DFT results

Calculations on a two-dimensional structure of 1T-hafnium(IV) sulfide (P-3m1) (layer count 4) with PBE yield an electron affinity of 5.32 eV.
With r2SCAN, we obtain for NaLiTaNbO6 (R3) an effective mass of electrons of 1.33 m_0.
With PBE, we obtain for hafnium tin platinum selenide (Hf2Sn2PtSe10) (P3m1) a calculated energy gap between occupied and unoccupied states of 0.037 eV.
With PBE, we obtain for a tantalum-for-tungsten substitution in tungsten iridium oxide (WIrO4) (Cmmm) (1 out of 4) a cell parameter a of 6.609 Å, a unit-cell parameter b of 6.760 Å, a lattice parameter c of 3.063 Å, an average distance from the dopant site to its 6 nearest neighbors of 2.017 Å and a relative change in volume per atom of 0.600 %.
Calculations on SnSiO4 (Cmmm) with rVV10 yield a VRH shear modulus G of 118.0 GPa and a Young's modulus (Voigt–Reuss–Hill average) of 300.5 GPa.
Calculations on the (010) surface of Cd2ZnSeTe2 (Imm2) (8.7 Å film) with PBE yield a calculated lowest direct bandgap of 1.310 eV.
With PBEsol, we obtain for an iron-for-silicon substitution in GeSiO4 (C222_1) (1 out of 4) a net μ_spin per cell of 3.999 μB and a maximum local spin moment of 3.028 μB.
Calculations on a silicon-for-aluminum substitution in aluminum gallium phosphide (AlGa3P4) (P-43m) (1 out of 4) with PBEsol (remark: doubtful) yield a substitutional energy of 1.62 eV.
Calculations on a neutral C vacancy (site 2 of 3) in SiC (Imm2) (30-atom cell, Si-rich) with PBE+D3(BJ) (remark: doubtful: it includes the strain energy of another functional's geometry) yield a formation energy of 2.56 eV.
Calculations on beta-trisilicon tetranitride (P6_3/m) with PBE0@PBE yield a calculated electronic band gap of 6.41 eV. As measured, Si3N4 (amorphous) has a band gap of 5.0 eV (approximate value).
Calculations on L12 Cu3Au (Pm-3m) with EAM (force field) yield a cell volume per atom of 13.0 Å3/atom. Measurements on Cu3Au (Pm-3m) find a volume of 13.08 Å³/atom (diffraction).
With PBEsol, we obtain for the (11-20) surface of α-gallium mononitride (11.1 Å thick) a surface energy σ of 1.87 J m-2.
Calculations on a nitrogen-for-oxygen substitution (2-fold site) in Ba2LaCu2TaO8 (P4/mmm) (1 out of 16) with WC (remark: doubtful: it includes the strain energy of another functional's geometry) yield a substitutional energy of 4.58 eV.
Calculations on the (001) surface of CrB-type CaSi (Cmcm) (3.9 Å film) with PBEsol (remark: doubtful: it includes the strain energy of another functional's geometry) yield a surface energy σ of 0.97 J m-2.
Calculations on an arsenic-for-sulfur substitution in PbCdSTe (R3m) (25% As substitution) with LDA yield a calculated energy gap between occupied and unoccupied states of 0.000 eV.
With RPBE, we obtain for the (111) surface of K (Im-3m) (12.2 Å film) a mean density of states in a window of roughly ±0.2 eV centred on EF of 0.768 states/eV per atom.
With HSE06@PBE, we obtain for the (100) surface of PbCd2S3 (Imm2) (6.3 Å film) a calculated electronic band gap of 2.29 eV.
With PBEsol, we obtain for Mg substituting for Li (site 2 of 2) in Li2TaNbO6 (R3) (1 in 8) a substitutional energy of 0.06 eV.
With PBE, we obtain for the (11-20) surface of Al2GaP2As (P3m1) (7.9 Å thick) a calculated electronic band gap of 1.26 eV.
Calculations on Sn3Pb3Ge6Si8 (Pm) with LDA (remark: doubtful: it includes the strain energy of another functional's geometry) yield an E_form of 0.23 eV/atom.
Calculations on scandium indium oxide (ScInO3) (R3c) with MACE-MPA-0+D3(BJ) (machine-learned potential) yield a B0 of 170 GPa.
Calculations on the (0001) surface of phenacite-type trigermanium tetranitride (4.6 Å thick) with PBE yield a calculated lowest direct bandgap of 0.387 eV.
Calculations on the (0001) surface of α-Zr (P63/mmc) (15.4 Å film) with LDA (remark: doubtful: it includes the strain energy of another functional's geometry) yield a surface energy σ of 1.84 J m-2. As measured, Zr (α (hcp), P63/mmc) has a mean surface energy of 1.9 J/m².
With rev-vdW-DF2, we obtain for the (010) surface of HfZrO4 (hafnium zirconate) (Pc) (10.5 Å thick) a VBM depth below vacuum of 7.35 eV.
With PBEsol, we obtain for the (0001) surface of intermetallic Mg3Au (P6_3/mmc) (8.5 Å thick) a surface energy σ of 0.94 J m-2.
With PBE, we obtain for Nb substituting for Ti (site 1 of 2) in HfZrTi2O8 (Imm2) (1 in 6) a substitutional energy of 1.42 eV.
With r2SCAN, we obtain for a copper-for-nickel substitution in ThNi2B2C (I4/mmm) (1 out of 10) (remark: doubtful) a lattice parameter c of 10.18 Å.
With PBEsol, we obtain for an oxygen-for-chlorine substitution in CsHClF (Ima2) (1 out of 8) a cell parameter a of 8.415 Å, a unit-cell parameter b of 6.874 Å, a lattice parameter c of 6.637 Å, an average distance from the dopant atom to the nearest neighboring atom of 1.029 Å and a relative change in volume per atom of -1.238 %.
With PBEsol, we obtain for a neutral titanium-site vacancy in ZrTiHf2C2N2 (P4/mmm) (32-atom simulation cell) a mean density of states in a window of roughly ±0.4 eV centred on EF of 0.206 states/eV per atom.
With MACE-MPA-0 (machine-learned potential), we obtain for an indium-for-lead substitution in scandium lead tantalum oxide (ScPb2TaO6) (Amm2) (1 out of 8) a substitutional energy of 0.96 eV.
With PBEsol, we obtain for cesium sodium beryllium fluoride (CsNaBeF4) (P6_3) a cell volume per atom of 17.7 Å3/atom.
With PBEsol, we obtain for MoN (molybdenum mononitride) (P6_3/mmc) (remark: doubtful: it includes the strain energy of another functional's geometry) an E_form of -0.83 eV/atom. In experiments on MoN (phase not stated), the formation enthalpy is -70 kJ/mol.